Calculated properties

Formula & Space group & expt. & Method & Remark & Result \\
\hline
Cs$_{2}$HgSn$_{3}$S$_{8}$ & P2$_{1}$2$_{1}$2$_{1}$, No. 19 & a = 7.667, b = 12.341, c = 17.901 Å (293 K, diffraction, on the paper's own axes) & optB88-vdW & - & a-axis length 7.720 Å; unit-cell parameter b 12.230 Å; unit cell dimension c 18.148 Å \\
CrOCl & Pmmn & a = 3.179 Å (on the paper's own axes) & rVV10 & - & a-axis length 3.202 Å; unit-cell parameter b 3.894 Å; unit cell dimension c 7.671 Å \\
inverse spinel NFO & Imma, No. 74 & - & PBEsol & - & a-axis length 5.782 Å; unit-cell parameter b 5.850 Å; unit cell dimension c 8.157 Å \\
PbVO3Cl & Pnma & a = 10.03, b = 5.273, c = 7.173 Å (295 K, powder X-ray diffraction, on the paper's own axes) & BEEF-vdW & - & a-axis length 10.732 Å; unit-cell parameter b 5.358 Å; unit cell dimension c 7.612 Å \\
FeSi-type PdGa & - & a = 4.89 Å (powder X-ray diffraction) & HSE06 & - & a-axis length 4.911 Å \\
δ′-LiAl3 & Pm-3m & a = 4.01 Å (δ' (L12)) & vdW-DF3-opt2 & - & a-axis length 4.014 Å \\
Heusler Ru$_{2}$TiSn & - & - & B3LYP & - & a-axis length 6.302 Å \\
hcp osmium & - & a = 2.734 Å (hexagonal, 298 K) & LAK & - & a-axis length 2.757 Å; unit cell dimension c 4.337 Å \\
cadmium orthostannate & Pbam, No. 55 & a = 5.546, b = 9.888, c = 3.193 Å (diffraction, on the paper's own axes) & PBE & - & a-axis length 5.644 Å; unit-cell parameter b 10.107 Å; unit cell dimension c 3.240 Å \\
CABB & Fm$\bar{3}$m, No. 225 & a = 11.278 Å (cubic double perovskite, 300 K, neutron powder diffraction) & vdW-DF2 & - & a-axis length 11.686 Å \\
CdCl2-type nickel diiodide & - & a = 3.91, c = 19.67 Å (C19) & optB86b-vdW & - & a-axis length 3.920 Å; unit cell dimension c 19.027 Å \\
NbS2Cl2 & C2/m & a = 6.278, b = 11.091, c = 6.693 Å (crystal structure determination, on the paper's own axes) & optB86b-vdW & - & a-axis length 6.246 Å; unit-cell parameter b 11.107 Å; unit cell dimension c 6.662 Å; β 110.98 deg \\
PrCOB & Cm, No. 8 & a = 8.135, b = 16.067, c = 3.602 Å (295 K, powder XRD, on the paper's own axes) & revPBE & - & a-axis length 8.276 Å; unit-cell parameter b 16.316 Å; unit cell dimension c 3.678 Å; β 101.51 deg \\
bismuth telluride iodide & P3m1, No. 156 & a = 4.339, c = 6.854 Å (hexagonal layered polar ambient-pressure phase, x-ray diffraction) & MS2 & - & a-axis length 4.349 Å; unit cell dimension c 7.242 Å \\
palladium cobalt oxide delafossite & - & a = 2.83, c = 17.743 Å (delafossite) & optB88-vdW & - & a-axis length 2.852 Å; unit cell dimension c 17.855 Å \\
LuCo$_{3}$ & R$\bar{3}$m, No. 166 & a = 4.955, c = 24.101 Å (PuNi3 type, X-ray diffraction) & rVV10 & - & a-axis length 4.945 Å; unit cell dimension c 24.176 Å \\
europium hexaboride & Pm$\bar{3}$m, No. 221 & a = 4.178 Å (cubic, CsCl type) & LAK & - & a-axis length 4.174 Å \\
Cs3Nb2AsSe11 & Cc & - & r²SCAN0 & - & a-axis length 15.420 Å; unit-cell parameter b 14.106 Å; unit cell dimension c 10.347 Å; β 97.70 deg \\
cubic zirconium oxide & - & a = 5.07 Å (fluorite) & HSE06 & - & a-axis length 5.070 Å \\
Li$_{2}$ZnSnSe$_{4}$ & Pc, No. 7 & a = 6.685, b = 7.03 Å (single crystal, 296 K, single-crystal X-ray diffraction, on the paper's own axes) & BEEF-vdW & - & a-axis length 6.835 Å; unit-cell parameter b 7.172 Å; unit cell dimension c 10.857 Å; β 128.95 deg \\
half-Heusler LiCdP & - & a = 6.1 Å (MgAgAs type) & r²SCAN+D3 & - & a-axis length 6.045 Å \\
witherite (barium carbonate) & Pnma, No. 62 & a = 6.434, b = 5.315, c = 8.904 Å (diffraction, on the paper's own axes) & PBEsol & - & a-axis length 6.370 Å; unit-cell parameter b 5.287 Å \\
Pb$_{2}$NbO$_{2}$(SeO$_{3}$)$_{2}$Cl & P2$_{1}$, No. 4 & - & revPBE+D3 & D3 may have made this false & a-axis length 8.538 Å; unit-cell parameter b 5.481 Å; unit cell dimension c 10.914 Å; β 110.76 deg \\
niobium(V) fluoride & C2/m, No. 12 & a = 9.627, b = 14.456, c = 5.128 Å (293 K, powder XRD, on the paper's own axes) & B3LYP & it relaxed far from the starting structure & a-axis length 12.314 Å; unit-cell parameter b 16.786 Å; unit cell dimension c 6.083 Å; β 97.46 deg \\
Lu$_{5}$Sn$_{3}$ & P6$_{3}$/mcm, No. 193 & - & r²SCAN+rVV10 & - & a-axis length 8.683 Å; unit cell dimension c 6.316 Å \\
rubidium metaborate & R$\bar{3}$c, No. 167 & a = 13.21, c = 7.78 Å & PBE+D3 & - & a-axis length 13.238 Å; unit cell dimension c 7.716 Å \\
chalcopyrite AgGaSe2 & I-42d & a = 5.985, c = 10.9 Å (chalcopyrite, 298 K) & OFR2 & - & a-axis length 5.932 Å; unit cell dimension c 11.044 Å \\
erbium monosilicide & Cmcm, No. 63 & a = 4.19, b = 10.35, c = 3.78 Å (diffraction, on the paper's own axes) & r²SCAN+D3 & - & a-axis length 4.199 Å; unit-cell parameter b 10.352 Å; unit cell dimension c 3.778 Å \\
orthorhombic molybdenum hemicarbide & - & a = 4.733, b = 6.029, c = 5.205 Å (orthorhombic beta phase, 300 K, Pbcn setting, powder XRD, on the paper's own axes) & BEEF-vdW & - & a-axis length 4.756 Å; unit-cell parameter b 6.063 Å; unit cell dimension c 5.221 Å \\
ThSi2-type barium digermanide & I4$_{1}$/amd, No. 141 & a = 4.769, c = 14.737 Å (diffraction) & revPBE & - & a-axis length 4.862 Å; unit cell dimension c 14.986 Å \\
GdCd$_{4}$O(BO$_{3}$)$_{3}$ & Cm, No. 8 & - & r²SCAN & - & a-axis length 7.941 Å; unit-cell parameter b 15.716 Å; unit cell dimension c 3.538 Å; β 100.10 deg \\
CsOs2O6 & Fd-3m & a = 10.148 Å (beta-pyrochlore, cubic, 300 K, powder XRD) & r²SCANh & - & a-axis length 10.136 Å \\